hybrid DFT (HSE06) predicts that TaW2Re (space group Fm-3m) has a calculated band gap of 0.00 eV.
DFT (r2SCAN) gives PbBi2S4 (lead bismuth sulfide) (space group R-3m, no. 166) (no spin) a calculated band gap of 1.27 eV.
evGW0 gives SnGeSeS (space group P2_1/m, no. 11) a calculated band gap of 1.51 eV.
hybrid DFT (HSE06) predicts that Rb9In5As8 (rubidium indium arsenide) (space group Ccce, no. 68) has a calculated band gap of 1.16 eV.
DD-r2SCANH with spin-orbit coupling predicts that Y3ScO6 (yttrium scandium oxide) (space group Ia-3, no. 206) has a calculated band gap of 6.43 eV.
r2SCAN+U gives gamma-NiB4O7 a calculated band gap of 3.79 eV.
hybrid DFT (HSE06) gives GaGe2SbTe6 (space group P-31c, no. 163) a calculated band gap of 0.78 eV.
DD-r2SCANH with spin-orbit coupling gives KVMoO6 (potassium vanadium molybdenum oxide) (space group Cc, no. 9) a calculated band gap of 4.48 eV.
DD-r2SCANH with spin-orbit coupling predicts that LiGaP2S6 (space group R3, no. 146) has a calculated band gap of 3.37 eV.
hybrid DFT (HSE06) predicts that MgP4Te (space group Pmn2_1, no. 31) has a calculated band gap of 0.36 eV.
r2SCAN+U gives MoO3 (space group Pmc21) a calculated band gap of 2.25 eV. In experiments on MoO3 (orthorhombic alpha-MoO3, Pnma), the band gap is 3.2 eV.
r2SCANh gives Bi2Ti2O7 (bismuth titanium oxide) (space group P4_1, no. 76) a calculated band gap of 3.76 eV. In the lab, Bi2Ti2O7 (pyrochlore, Fd-3m) shows a band gap of 2.8 eV (approximate).
DD-RSH-CAM with spin-orbit coupling predicts that Hg3ZnAu8O16 (space group C2) has a calculated band gap of 2.92 eV.
DFT (r2SCAN) predicts that intermetallic Pa2Fe3Co (space group Cmcm, no. 63) has a calculated band gap of 0.00 eV.
DD-RSH-CAM with spin-orbit coupling gives Rb3Ca2VMo2O12 (space group C2/c) a calculated band gap of 6.95 eV.
DFT (r2SCAN) gives Zr5C3As2 (space group R-3m) a calculated band gap of 0.00 eV.